DFT results

Calculations on PbAsO2Cl [P212121] with DFT-HSE06 yield a theoretical energy gap of 4.48 eV.

With DFT-r2SCAN, we obtain for K5Au3Hf4O12 [P-62m] an incompressibility of 93 GPa.

Calculations on MgSc4Al6O16 [Cm] with DFT-r2SCAN yield a net magnetization of 0.00 Bohr magnetons per atom.

Calculations on Li2HfO3 [C2/m] with DFT-r2SCAN yield a density of 6.57 g/cm^3, an E_compound − E_competing phases of 33 meV/atom and an atomization energy per atom of 5.98 eV atom⁻¹. In experiments on Li2HfO3 (Cc), the density is 6.54 g/cm³ (directly measured, not X-ray density).

With DFT-r2SCAN, we obtain for the (010) Dy10TiSi9O34 surface [Cm] a surface formation energy of 1.43 J/m².

With DFT-r2SCAN, we obtain for Ho2ScOs7B2 [R3m] an incompressibility of 252 GPa.

Calculations on AgCu2SbTe4 [I-42m] with r2SCAN+rVV10 yield an incompressibility of 53 GPa.

With r2SCAN+rVV10, we obtain for Mn2TaSi [Fm-3m] a mean atomic volume of 12.3 Å³ per atom.

With DFT-r2SCAN, we obtain for the (310) Pa3P4 surface [I-43d] a surface formation energy of 1.48 J/m².

With DFT-r2SCAN, we obtain for Ca2OSe [Pmmn] a net magnetization of 0.00 Bohr magnetons per atom.

With DFT-HSE06, we obtain for Mg6Ti9N16 [P2/m] a theoretical energy gap of 1.53 eV.

With r2SCAN+rVV10, we obtain for GaCH3Te [P3m1] a formation energy per atom of -0.23 eV atom⁻¹.

With r2SCAN+rVV10, we obtain for the (100) Cs6Pb5InBr18 surface [P1] a surface formation energy of 0.25 J/m².

With DFT-r2SCAN, we obtain for the (210) Zn2Ge3O8 surface [P4332] a surface formation energy of 1.17 J/m².

Calculations on Ba3(CN2)2Te [Pnnm] with DFT-HSE06 yield a theoretical energy gap of 3.14 eV.

Calculations on Bi2S3 [R-3m] with DFT-r2SCAN yield a theoretical minimum direct band gap of 1.22 eV. As measured, Bi2S3 (Pnma) has a smallest direct gap of 1.7 eV (electrodeposited film).

Calculations on Ra2CeO4 [I4/mmm] (start: r²SCAN) with GW (G₀W₀@r2SCAN) yield a theoretical energy gap of 4.53 eV.

With DFT-r2SCAN, we obtain for neutral Vac_O in Li8NbO6 [P-1] (in the oxygen-rich limit) an energy of formation of 6.77 eV.

Calculations on a neutral Pb vacancy in SrPbS2 [R-3m] with r2SCAN+rVV10 with the RPA's correction yield a lead vacancy energy E_vac with the random-phase approximation (RPA) correction of 3.73 eV.

Calculations on Sc4SnS3 [Pnnm] with DFT-r2SCAN yield a theoretical energy gap of 0.00 eV.

Calculations on Gd2O3 [P63mc] with DFT-r2SCAN yield a shear modulus of 34 GPa and a Young's modulus E of 94 GPa. In the lab, Gd2O3 (C2/m) shows a shear modulus of 58.8 GPa (polycrystal, room-temperature moduli extrapolated linearly to zero porosity) and a Young's modulus of 157 GPa (powder, sonic resonance).

With DFT-r2SCAN, we obtain for Ni5Pt6 [R-3m] a mean atomic volume of 13.6 Å³ per atom.

Calculations on Be4SeS3 [Pmn21] with DFT-r2SCAN yield an incompressibility of 92 GPa.

With DD-r2SCANH with spin-orbit coupling, we obtain for LiZr2N3 [P3112] a DD-r2SCANH minimum direct gap minus fundamental gap of 0.27 eV.